Calculated properties

MgGa₂S₄ (magnesium gallium sulfide) in I4̄ / r2SCAN+rVV10 / volume per atom: 21.8 Å³/atom [expt.: MgGa2S4 (C2/c): volume = 20.81 Å³/atom (diffraction)]
La₃AgGeS₇ in P6₃ / DFT-HSE06 / volume per atom: 23.2 Å³/atom
LiBeAs in P4/nmm / DFT-PBE / net magnetic moment μ: 0.00 μ_B/atom
SrCuN in P42/mmc / DFT-r2SCAN / formation energy: -0.53 eV/atom
Ba₄O₂TeSe in P4mm / r2SCAN+rVV10 / formation energy: -2.54 eV/atom
D022 NbPd3 in I4/mmm / DFT-r2SCAN / volume per atom: 15.3 Å³/atom [expt.: volume = 15.01 Å³/atom (diffraction)]
ZnZrF₆ (zinc fluorozirconate) in P3̄1c / DFT-PBE / calculated band gap E_g: 6.15 eV
RbWCl4 in P4/mmm / r2SCAN+U+rVV10 / net magnetic moment μ: 0.00 μ_B/atom
LiBaInP2 in C2/c / DFT-PBE / mass density: 4.23 g/cc / cohesive energy E_c: 3.33 eV/atom
dolomite-type BaSn(BO₃)₂ / DFT-r2SCAN / net magnetic moment μ: 0.00 μ_B/atom
CdTi(BO₃)₂ in R3̄ / DFT-r2SCAN / shear elastic modulus: 69 GPa / tensile modulus: 181 GPa
VW₈Os in I4/mmm / DFT-r2SCAN / mass density: 18.39 g/cc / formation energy ΔE_cp relative to the most competing phases: 47 meV per atom / cohesive energy E_c: 7.67 eV/atom / Fermi-level density of states: 0.60 per eV per atom
LiCrN2 in I-42d / DFT-r2SCAN / mass density: 3.31 g/cc / formation energy ΔE_cp relative to the most competing phases: 128 meV per atom / cohesive energy E_c: 4.26 eV/atom
Hf₂TaN₂ in R3m / DFT-r2SCAN / mass density: 14.23 g/cc / formation energy ΔE_cp relative to the most competing phases: 76 meV per atom / cohesive energy E_c: 7.51 eV/atom / Fermi-level density of states: 0.34 per eV per atom
LaVO4 in Cmcm / DFT-HSE06 / calculated band gap E_g: 4.74 eV [expt.: LaVO4 (monoclinic monazite, P21/c): band gap = 3.5 eV (powder)]
K2OsO4 in P-62m / DFT-r2SCAN / mass density: 4.96 g/cc / cohesive energy E_c: 4.59 eV/atom
OsO3 in Pmmm / DFT-r2SCAN / net magnetic moment μ: 0.00 μ_B/atom
ZrMoB2 in Pmc21 / DFT-r2SCAN / volume per atom: 11.8 Å³/atom
Ca₃AsHCl₂ in P4/mmm / r2SCAN+rVV10 / formation energy: -1.78 eV/atom
ZrFe4Co8 in I4/mmm / DFT-r2SCAN / net magnetic moment μ: 1.84 μ_B/atom
Mo₅P₃S₂ in P6̄m2 / DFT-PBE / shear elastic modulus: 113.6 GPa / tensile modulus: 289 GPa
TlTmTe2 in R-3m / r2SCAN+rVV10 / shear elastic modulus: 23 GPa / tensile modulus: 57 GPa
Mn5O8 in C2/m / r2SCAN+U / volume per atom: 12.2 Å³/atom [expt.: volume = 10.42 Å³/atom (diffraction)]
C₄H₂S₄ in P1 / rev-vdW-DF2 / formation energy: 0.20 eV/atom
NaBiO₂ in C2/c / r2SCAN+rVV10 / mass density: 7.25 g/cc / formation energy ΔE_cp relative to the most competing phases: -34 meV per atom / cohesive energy E_c: 3.87 eV/atom
Sc₂BC₂ in I4/mmm / r2SCAN+rVV10 / volume per atom: 11.8 Å³/atom
BaPtSi in P6̄m2 / DFT-r2SCAN / volume per atom: 25.6 Å³/atom
Na₄SiSe₄ in I4̄2m / DFT-r2SCAN / formation energy: -1.05 eV/atom
ZrFe2Co3 in P6/mmm / DFT-r2SCAN / largest local moment: 2.75 μB / J_s: 1.36 T / absolute value of the spin polarization at E_F: 18 % / energetic preference for ferromagnetism over the lowest-lying alternative ordering: 147 meV per magnetic atom
CrO₂ (chromium(IV) oxide) in R3̄m / DFT-r2SCAN / mass density: 4.25 g/cc / cohesive energy E_c: 5.02 eV/atom / Fermi-level density of states: 0.565 per eV per atom [expt.: CrO2 (P42/mnm): density = 4.9 g/cm³, cohesive energy = 5.16 eV per atom]
SnWO₄ (tin(II) tungstate) in P3₁21 / DFT-PBE / formation energy: -1.88 eV/atom [expt.: SnWO4 (phase not stated): formation enthalpy = -2.009 eV/atom (298 K)]
Ge₃O₄F₄ in P2₁ / r2SCAN+rVV10 / volume per atom: 10.9 Å³/atom